Calculated properties

Ti2ON2 (Iba2), Al on Ti's site by the study of a defect (r2SCAN, against HSE06's band edges) => mid-gap defect formation energy in the most favourable chemical-potential limit 1.69 eV
monoclinic SnAg2Cs2S4 (P2/c) by r2SCAN => cell volume per atom 30.9 Å³ per atom
rhombohedral PbCs2B6O12 (R-3c) by r2SCAN+rVV10 => crystallographic density D_x 4.27 g cm⁻³, E_compound − E_competing phases 25 meV atom⁻¹, cohesive energy E_c 6.02 eV atom⁻¹
AlInAs2 layer with thickness d = 0.5 µm and doping N = 5·10¹⁶ cm⁻³ by VASP (PBE) => breakdown voltage 18.0 V, log10 of the tunneling current at the breakdown voltage 3.03 A/cm², electron ionisation threshold energy 2.67 eV, electron drift velocity v_n at electrical breakdown 0.584 10⁷ cm/s
monoclinic NaBH3 (C2/c) by r2SCAN => crystallographic density D_x 1.29 g cm⁻³, E_compound − E_competing phases 11 meV atom⁻¹, cohesive energy E_c 3.21 eV atom⁻¹
Mg3Pd (P63/mmc) by PBE => calculated electronic band gap 0.00 eV
orthorhombic ZnBa2Sb2(100) slab (Ibam) by PET-MAD (on structures that it relaxed, not DFT) => activation energy for dissociative chemisorption of NH3(g) (ML potential energies and geometries) 0.87 eV, activation energy for NH3* dissociation (ML potential energies and geometries) 1.48 eV
aluminum-doped 4H-SiC with a doping concentration of 10^20.2 cm⁻³, annealed at 1200 °C after growth at 2200 °C, an anion share of 1 and a hydrogen pressure of 10^−1 bar by HSE06 with charged-cell correction (remark: hydrogen from H2 or its compound with the anion, whichever gives it the lower chemical potential) => thermal ionisation energy of the acceptor 0.213 eV
H/Ge1Si1/F stack at −2.5% strain and 6E12 holes/cm² by our DFT code (LDA, rigid bands) => Stark shift of E_g 19 meV
trigonal PON (P32) by r2SCAN => formation energy from the elements -1.26 eV atom⁻¹ [measured: PON (alloy, I-42d): formation enthalpy = -371.7 kJ/mol (298 K, high-temperature solution calorimetry in sodium molybdate melt)]
Cs2AgSbCl6 double perovskite (Fm-3m) by DD-r2SCANH with spin-orbit coupling => calculated electronic band gap 2.88 eV
TlGeCl2F (P21/m) by optB86b-vdW => formation energy from the elements -1.39 eV atom⁻¹
tetragonal Ta2Se (P4/nmm) by r2SCAN+rVV10 => crystallographic density D_x 12.94 g cm⁻³, E_compound − E_competing phases -15 meV atom⁻¹, cohesive energy E_c 7.00 eV atom⁻¹, total DOS at the Fermi energy 0.62 per eV per atom
Lu2YPt (Pnma) by BEEF-vdW => calculated electronic band gap 0.00 eV
H3CO-Si-O-Si(NH)-H dimer configuration by r2SCAN ΔSCF with a full core hole => core-level shift (CLS) of O 1s 0.13 eV, right-atom Si 2p BE shift 1.41 eV
Cu with 0.072% Mg, 200 nm grains and Σ5(310) boundaries by PBE segregation energy in McLean's isotherm => solute content of the grain interiors 0.015 at%